With DFT (PBEsol), we obtain for the (100) surface of Pb7S6Se (C2/m) (8.6 Å film) a calculated band gap Eg of 0.63 eV. In the lab, bulk ZnO (P63mc) shows a band gap of 3.2 eV (300 K). Calculations on the (10-10) face of B4 ZnO (t_film = 11.2 Å) with HSE06@PBE yield a calculated band gap Eg of 2.59 eV. As measured, Ag2GeS3 (Cmc21) has a band gap of 1.98 eV (optical absorption edge). With DFT (r2SCAN), we obtain for Ag2GeS3 (Cmc2_1, no. 36) a calculated band gap Eg of 0.94 eV. In experiments on GaF3 (R-3c), the band gap is 9.8 eV. Calculations on GaF3 (Pm-3m, no. 221) with DFT (LDA) yield a calculated band gap Eg of 4.31 eV. Calculations on ZnGeO3 (C2/m) with hybrid DFT (HSE06) yield a calculated band gap Eg of 3.20 eV. Calculations on tetragonal SrZrO3 (I4/mcm) with vdW-DF-cx yield a calculated band gap Eg of 3.68 eV. With HSE06@PBE, we obtain for ordered Cd0.5Zn0.5Te (Cm, no. 8) a calculated band gap Eg of 1.62 eV. Calculations on the (0 1 0) face of ordered Sc0.75Al0.25N (C2/m, no. 12) (t_film = 4.7 Å) with DFT (r2SCAN) yield a calculated band gap Eg of 0.69 eV. With PBEsol+D3(BJ), we obtain for NaAgLi2S2 (P-4m2, no. 115) a calculated band gap Eg of 1.48 eV. Calculations on the (0 0 1) face of TiNiGe (Pnma, no. 62) (t_film = 7.1 Å) with vdW-DF-C09 yield a calculated band gap Eg of 0.00 eV. With DFT (LDA), we obtain for Ti2NO (R-3m, no. 166) a calculated band gap Eg of 0.00 eV. Calculations on the (11-20) face of Cu2InScO4 (P-3m1, no. 164) (t_film = 6.5 Å) with DFT (r2SCAN) yield a calculated band gap Eg of 0.84 eV. With DFT (PBE), we obtain for the (11-20) surface of CdSnPBi (R3m) (6.7 Å film) a calculated band gap Eg of 0.00 eV. Calculations on a slab cut parallel to the (110) plane of InAs (t ≈ 11 Å, outermost As atoms replaced with Sb) with DFT (LDA) yield a calculated band gap Eg of 0.31 eV. With revTPSS, we obtain for YSc2Al2N5 (C2/m, no. 12) a calculated band gap Eg of 0.63 eV. Calculations on the (1 0 0) face of In2AlAs3 (I-4m2, no. 119) (t_film = 6.3 Å) with HSE06@PBE yield a calculated band gap Eg of 0.93 eV. With WC, we obtain for the (10-10) face of Hf2ZrC3 (P-3m1, no. 164) (t_film = 5.7 Å) a calculated band gap Eg of 0.00 eV. Calculations on ordered ZrMo0.5W0.5Te8 (I422, no. 97) with DFT (PBEsol) yield a calculated band gap Eg of 0.00 eV. Experimentally, Ta2O5 (Amm2) has a band gap of 4.0 eV (powder, diffuse reflectance). With DFT (PBE), we obtain for Ta2O5 (Cmmm, no. 65) a calculated band gap Eg of 2.20 eV. With r²SCAN+rVV10, we obtain for the (1 0 0) face of ordered Mg0.8Cd0.2S (I-4m2, no. 119) (t_film = 8.1 Å) a calculated band gap Eg of 3.13 eV. In experiments on bulk C (diamond, Fd-3m), the band gap is 5.4 eV (0 K). With DFT (PBEsol), we obtain for the (1 1 1) face of cubic diamond (C) (10.3 Å thick hydrogen-passivated film) a calculated band gap Eg of 2.81 eV. Calculations on ordered In0.25Al0.5Ga0.25As0.75Sb0.25 (Cm, no. 8) with PBE0@PBE yield a calculated band gap Eg of 1.86 eV. With DFT (PBEsol), we obtain for the (1 1 0) face of IrCuAl2 (Cmme, no. 67) (t_film = 10.8 Å) a calculated band gap Eg of 0.00 eV. With HSE06@PBE, we obtain for the (11-20) face of ordered Mg0.5Cd0.5S0.5Se0.5 (P3m1, no. 156) (t_film = 6.3 Å) a calculated band gap Eg of 3.36 eV. As measured, bulk YN (Fm-3m) has a band gap of 1.5 eV. Calculations on the (0 0 1) face of B1 YN (t_film = 12.1 Å) with HSE06@PBE yield a calculated band gap Eg of 1.30 eV. Experimentally, Sb2SeTe2 (alloy, R-3m) has a band gap of 0.38 eV (4.2 K, infrared transmission). With hybrid DFT (HSE06), we obtain for Sb2SeTe2 (Cm) a calculated band gap Eg of 0.37 eV. In experiments on bulk PdSi (B31, Pnma), the band gap is 0 eV (a metal, no gap). With r²SCAN+rVV10, we obtain for the (0 0 1) face of PdSi (Pmmn, no. 59) (t_film = 20.0 Å) a calculated band gap Eg of 0.00 eV. Calculations on the (0001) face of K3P (P6_3/mmc, no. 194) (t_film = 10.1 Å) with revPBE+D3(BJ) yield a calculated band gap Eg of 0.33 eV. Calculations on Ga3PSb2 (I-4m2) with DFT (PBE) yield a calculated band gap Eg of 0.00 eV. Calculations on a 2D sheet of SnPtS4 (P2/m, no. 10) (1L nanosheet) with hybrid DFT (HSE06) yield a calculated band gap Eg of 2.15 eV. Experiment gives Na4SnS4 (tetragonal, second modification) a band gap of 3.25 eV. Calculations on Na4SnS4 (P-42_1c, no. 114) with HSE06@PBE yield a calculated band gap Eg of 3.04 eV. Calculations on the (10-10) surface of CaMg2 (P63/mmc) (16.1 Å film) with DFT (PBEsol) yield a calculated band gap Eg of 0.00 eV.